Compound  Symmetry  Case  lab value  Theory  Theoretical energy band gap [eV]
GaS  -  sheet  -  PBE  2.33
GaInO3  R32, #155  -  GaInO3 (β-Ga2O3 type, C2/m): band gap = 3.3 eV (approximate)  r²SCAN  2.37
BiSbSe3  -  2D form  -  RPBE  0.74
cubic lanthanum dihydride  -  -  band gap = 0 eV (a metal, no gap)  LDA  0.00
Cd2SeTe(11-20) slab  P3m1, #156  thickness t = 6.7 Å  -  PBE  1.84
zinc tin trioxide(100) slab  C2/m, #12  thickness t = 12.6 Å  bulk ZnSnO3 (R-3): optical gap = 3.7 eV (at an unstated temperature, by optical absorption)  HSE06@PBE  2.26
MgCd2O3(10-10) slab  P-3m1, #164  thickness t = 5.6 Å  -  PBE  0.71
Cs2PtC2  P-3m1  (11-20) surface, 11.5 Å film  -  PBE  0.72
Co  -  (111) film, about 8 Å thick  -  MS2  0.00
YSc2InN4  I-4m2, #119  -  -  PW91  0.72
cubic boron monoarsenide(110) slab  -  thickness t = 6.7 Å  BAs (cubic, F-43m): band gap = 2.1 eV (single crystal, (110) face, approximate, interior of cleaved surface, p-type, possible tip-induced band bending, scanning tunnelling spectroscopy)  PBE  0.41
hcp Y  P63/mmc  (10-10) surface, 12.5 Å film  bulk Y (α, P63/mmc): band gap = 0 eV (a metal, no gap)  r²SCAN  0.00